{"compound": "ZrAu2", "space_group": "I4/mmm", "method": "PBEsol", "calculated band gap [eV]": 0.00}
{"compound": "Mo2SSe2Te", "space_group": "P3m1", "system": "P3m1 order with 4% unlike pairs", "method": "r2SCAN+D3(BJ)", "calculated band gap [eV]": 0.24}
{"compound": "CsO", "space_group": "Immm", "system": "+1% uniaxial strain along [001]", "method": "PBE", "calculated band gap [eV]": 1.63}
{"compound": "HfZr2TiO8", "space_group": "Pmm2", "system": "at 6 GPa", "method": "SCAN", "calculated band gap [eV]": 2.17}
{"compound": "SnGeO4", "space_group": "Pmn21", "method": "PBE", "calculated band gap [eV]": 0.67}
{"compound": "HfNbAlC", "space_group": "P-3m1", "system": "on the lattice of TiNbAlC", "method": "PBE", "calculated band gap [eV]": 0.00}
{"compound": "W3MoS4Se4", "space_group": "P3m1", "system": "-3% biaxial strain in the (0001) plane", "method": "PBE+D3(BJ)", "calculated band gap [eV]": 0.76}
{"compound": "Mo2S3Se", "space_group": "P3m1", "method": "LDA", "calculated band gap [eV]": 0.62, "lab value": "Mo2S3Se (alloy, P63/mmc): optical gap = 1.79 eV (1 layer, photoluminescence)"}
{"compound": "NaLiTa2O6", "space_group": "R32", "method": "r²SCAN", "calculated band gap [eV]": 3.52}
{"compound": "Sn4Se5S3", "space_group": "Cm", "system": "Cm order with 58% unlike pairs", "method": "r2SCAN+D3(BJ)", "calculated band gap [eV]": 0.93}
{"compound": "GaInAsSb", "space_group": "R3m", "method": "revPBE", "calculated band gap [eV]": 0.00}
{"compound": "PbSi5C6", "space_group": "P3m1", "system": "-1.2% biaxial strain in the (0001) plane", "method": "mBJ", "calculated band gap [eV]": 0.51}
{"compound": "galena (PbS)", "space_group": "Fm-3m", "system": "-1.5% biaxial strain in the (001) plane", "method": "GW (G0W0@PBE)", "calculated band gap [eV]": 0.71, "lab value": "unstrained PbS (Fm-3m): band gap = 0.4 eV (bulk)"}
{"compound": "YSc3Al2N6", "space_group": "C2", "method": "HSEsol", "remark": "doubtful: the step to a band edge, which was taken from another method's bands, may not hold here", "calculated band gap [eV]": 1.56}
{"compound": "SiGe", "space_group": "P-6m2", "system": "at 1 GPa", "method": "HSE06", "calculated band gap [eV]": 0.73, "lab value": "Si0.5Ge0.5 (alloy, amorphous): optical gap = 1.45 eV (film, hydrogenated a-Si,Ge:H, about 50 at.% Ge, glow discharge, Tauc plot)"}
{"compound": "wurtzite GaP", "space_group": "P63mc", "method": "GW (G0W0@LDA)", "calculated band gap [eV]": 2.09, "lab value": "GaP (P63mc): band gap = 2.19 eV (nanostructure, film, 10 K, photoluminescence excitation)"}
{"compound": "Cr2PAs", "space_group": "P-6m2", "system": "at 3 GPa", "method": "PBE", "calculated band gap [eV]": 0.00}
{"compound": "Ga2TeSe", "space_group": "R3m", "method": "PBEsol+D3", "calculated band gap [eV]": 0.24, "lab value": "GaTe0.5Se0.5 (alloy, monoclinic, C2/m): band gap = 1.8 eV (nanostructure, photoluminescence)"}
{"compound": "Ca2Cr2O5", "space_group": "Pbam", "method": "HSE06", "remark": "not the ground state", "calculated band gap [eV]": 1.72}
{"compound": "Al2TeSe", "system": "2D sheet", "method": "HSE06@PBE", "calculated band gap [eV]": 2.34}
{"compound": "Ge5Si", "space_group": "Imm2", "system": "+0.75% biaxial strain in the (001) plane", "method": "HSE06@PBE", "calculated band gap [eV]": 0.81}
{"compound": "Sc2AlN3", "space_group": "P-3m1", "method": "r²SCAN", "calculated band gap [eV]": 0.77}
{"compound": "KCl", "system": "-3.6% biaxial strain in the (001) plane", "method": "PBE0@PBE", "calculated band gap [eV]": 7.29, "lab value": "unstrained KCl (Fm-3m): band gap = 8.4 eV (direct)"}
{"compound": "Ag3Sb", "space_group": "Pm-3m", "system": "at 15 GPa", "method": "PBEsol", "calculated band gap [eV]": 0.00, "lab value": "Ag3Sb (phase not stated) at ambient pressure: band gap = 0 eV (metallic, no gap)"}
{"compound": "SnSiO4", "space_group": "Pmma", "method": "PBE0@PBE", "calculated band gap [eV]": 5.01}
{"compound": "BiSbSe2Te", "system": "2D sheet, +1% biaxial strain in its plane", "method": "HSE06@PBE", "calculated band gap [eV]": 1.25}
{"compound": "AlBN2", "space_group": "P3m1", "method": "GW (G0W0@PBE)", "calculated band gap [eV]": 5.54}
{"compound": "SnZnS2", "space_group": "P-6m2", "method": "HSE06@PBE", "calculated band gap [eV]": 1.93}
{"compound": "SnGeSi2O8", "space_group": "C2", "system": "+2.4% biaxial strain in the (100) plane, other dimensions held", "method": "HSE06@PBE", "calculated band gap [eV]": 5.14}
{"compound": "zinc-blende GaN", "space_group": "F-43m", "method": "GW (G0W0@PBE)", "calculated band gap [eV]": 2.44, "lab value": "band gap = 3.23 eV (zincblende, 298 K)"}
{"compound": "FeGa2Se4", "space_group": "P-42m", "method": "PBE", "remark": "not the ground state", "calculated band gap [eV]": 0.00}
{"compound": "LiBeP", "space_group": "P4/nmm", "method": "HSE06", "calculated band gap [eV]": 1.81}